DFT results

| Compound | Symmetry | Case | Method | Remark | Result | experiment |
|---|---|---|---|---|---|---|
| tetragonal PbTiO3 | P4mm | - | DFT-PBEsol | doubtful | cell parameter along the c axis 4.246 Å | a = 3.896, c = 4.136 Å (tetragonal perovskite type) |
| O3-NaRhO$_2$ | - | +3% biaxial strain in the (11-20) plane | DFT-PBEsol | - | cell parameter along the c axis 15.74 Å; mass density 5.837 g cm⁻³; average nearest-neighbor distance 2.153 Å; shortest Rh–neighbor distance in the first coordination shell 2.068 Å; first-shell Rh bond distance (max.) 2.092 Å; out-of-plane strain normal to (11$\bar{2}$0) -1.770 % | unstrained NaRhO2 (R-3m): a = 3.097, c = 15.527 Å (diffraction) |
| BeZnS$_2$ | P$\bar{4}$m2, No. 115 | -0.5% uniaxial strain along [100] | DFT-PBEsol | - | cell parameter along the c axis 5.164 Å; mass density 3.484 g cm⁻³; average nearest-neighbor distance 2.165 Å; shortest Be–neighbor distance in the first coordination shell 2.121 Å; first-shell Be bond distance (max.) 2.126 Å; average Poisson strain 0.127 % | - |
| MgCuO2 | R3m | - | DFT-r2SCAN | doubtful | cell parameter along the c axis 15.58 Å | - |
| stishovite (SiO$_2$) | P4$_2$/mnm, No. 136 | +1% uniaxial strain along [100] | DFT-PBEsol | - | cell parameter along the c axis 2.671 Å; mass density 4.238 g cm⁻³; average nearest-neighbor distance 1.763 Å; shortest Si–neighbor distance in the first coordination shell 1.763 Å; first-shell Si bond distance (max.) 1.819 Å; average Poisson strain -0.274 % | unstrained SiO2 (stishovite (rutile structure), P42/mnm): density = 4.29 g/cm³ (298 K); unstrained SiO2 (stishovite, P42/mnm): a = 4.18, c = 2.67 Å (298 K) |
| Al$_2$BAs$_3$ | I$\bar{4}$m2, No. 119 | - | DFT-PBEsol | doubtful | cell parameter along the c axis 16.65 Å | - |
| GaAl$_2$BN$_4$ | I$\bar{4}$2m, No. 121 | +1.6% biaxial strain in the (100) plane | DFT-PBEsol | - | cell parameter along the c axis 8.452 Å; mass density 4.157 g cm⁻³; average nearest-neighbor distance 1.731 Å; shortest Ga–neighbor distance in the first coordination shell 1.979 Å; first-shell Ga bond distance (max.) 1.979 Å; out-of-plane strain normal to (100) -1.566 % | - |
| Be | P6$_3$/mmc, No. 194 | +1.5% biaxial strain in the (10-10) plane | DFT-PBEsol | - | cell parameter along the c axis 3.618 Å; mass density 1.861 g cm⁻³; average nearest-neighbor distance 2.232 Å; shortest Be–neighbor distance in the first coordination shell 2.232 Å; first-shell Be bond distance (max.) 2.287 Å; out-of-plane strain normal to (10$\bar{1}$0) -0.322 % | unstrained Be (hexagonal close packing, P63/mmc): a = 2.28, c = 3.57 Å; unstrained Be (α, P63/mmc): density = 1.85 g/cm³ |
| Ga$_2$AlAs$_3$ | I$\bar{4}$m2, No. 119 | +2.25% uniaxial strain along [100] | DFT-PBEsol | - | cell parameter along the c axis 16.83 Å; mass density 4.654 g cm⁻³; average nearest-neighbor distance 2.464 Å; shortest Al–neighbor distance in the first coordination shell 2.459 Å; first-shell Al bond distance (max.) 2.476 Å; average Poisson strain -0.565 % | - |
| AlN | - | -0.5% biaxial strain in the (10-10) plane | DFT-PBEsol | - | cell parameter along the c axis 4.964 Å; mass density 3.270 g cm⁻³; average nearest-neighbor distance 1.888 Å; shortest N–neighbor distance in the first coordination shell 1.888 Å; first-shell N bond distance (max.) 1.899 Å; out-of-plane strain normal to (10$\bar{1}$0) 0.325 % | unstrained AlN (wurtzite, P63mc): a = 3.11, c = 4.97 Å, density = 3.3 g/cm³ (298 K) |
| hexagonal MoP | - | +3% biaxial strain in the (10-10) plane | DFT-PBEsol | - | cell parameter along the c axis 3.269 Å; mass density 7.199 g cm⁻³; average nearest-neighbor distance 2.457 Å; shortest Mo–neighbor distance in the first coordination shell 2.457 Å; first-shell Mo bond distance (max.) 2.484 Å; out-of-plane strain normal to (10$\bar{1}$0) -2.328 % | unstrained MoP (WC type, P-6m2): a = 3.23, c = 3.2 Å; unstrained MoP (hexagonal, P-6m2): density = 7.34 g/cm³ (298 K) |
| rutile GeO2 | P42/mnm | +1.5% biaxial strain in the (100) plane | DFT-PBEsol | - | cell parameter along the c axis 2.929 Å; mass density 6.056 g cm⁻³; average nearest-neighbor distance 1.901 Å; shortest O–neighbor distance in the first coordination shell 1.901 Å; first-shell O bond distance (max.) 1.919 Å; out-of-plane strain normal to (100) -1.665 % | unstrained GeO2 (P42/mnm): a = 4.395, c = 2.86 Å (X-ray diffraction); unstrained GeO2 (tetragonal, P42/mnm): density = 6.239 g/cm³ (298 K) |